DFT results

Compound, Symmetry, System, Functional, Remark, Result, lab value
orthorhombic SiSn, Imm2, uniaxially strained by -3% along [001], PBEsol, -, E_strain 5.450 meV atom⁻¹; σ_uniaxial (tensile > 0) -1.944 GPa, -
FeAsTe, P21/c, -, HSE06, -, calculated bandgap 1.66 eV, -
wolframite-type nickel tungstate, -, ε_biax = -2% in the (001) plane, SevenNet-0 (machine-learned potential), not the ground state, E_strain 5.994 meV atom⁻¹; average of the two in-plane principal stresses (tension taken as positive) -4.330 GPa, -
tetragonal RuPdSi2, P4/mmm, -, LDA (VWN), -, calculated bandgap 0.00 eV, -
cubic HgZn3Se4, P-43m, -, r²SCAN, without LO-TO splitting, maximum zone-center phonon frequency (no LO-TO splitting) 206 cm^-1, -
GeSi3, I-42d, -, HISS+SOC, -, calculated bandgap 1.33 eV, -
tetragonal zinc diphosphide, -, [001]–[100] shear strain: +1.5%, DD-r2SCANH, -, calculated bandgap 2.24 eV, "ZnP2 (P43212): band gap 2.22 eV (roughly, an indirect gap, at 4.2 K, by optical absorption, on a single crystal)"
tetragonal VTaAl6, P4/mmm, -, MS-PBEl, "doubtful: the average over energy may be far from the value at the Fermi level itself, and can even change the other way", DOS near EF (about ±0.2 eV) 0.159 states/eV per atom, -
trigonal BaSbAsO6, P312, -, HSE06+BSE, -, electron–hole binding energy of the lowest direct excitonic state 0.680 eV; BSE refractive index at 589 nm 1.923, -
BaSrCrTaO6, F-43m, at 4 GPa, AM05, not the ground state, magnetization M 0.30 μ_B/atom, -
tetragonal ZrRuAg2, I4/mmm, -, r²SCAN, -, heat of formation -0.12 eV atom⁻¹, -
orthorhombic HfVCN, Pmn2_1, -, HSE06, -, calculated bandgap 0.00 eV, -
tetragonal MgAg2SiS4, I-4, -, PBEsol, -, lowest zone-center optical phonon frequency (negative if imaginary) 30.84 cm^-1; ⟨ε∞⟩ 6.136; mean phonon thermal conductivity κph at a temperature of 300 K 0.848 W/m-K; phonon thermal conductivity perpendicular to the c-axis at room temperature 0.875 W/m-K; κL along the c axis at room temperature 0.794 W/m-K; direction-averaged lattice contribution to the thermal conductivity at room temperature with every element isotopically pure 0.850 W/m-K, -
trigonal Mg2PbS3, P-3m1, -, PBEsol, -, Debye temperature (elastic) 353.6 K, -
rhombohedral graphite (C), R-3m, -, TM, doubtful: it includes the strain energy of another functional's geometry, ΔE vs. the cubic diamond phase -39.08 meV atom⁻¹, -
rhombohedral Si2GeSn, R3m, ε_biax = +2.4% in the (0001) plane, PET-MAD-S 1.6 (machine-learned potential), -, atomic volume 25.0 A^3/atom, -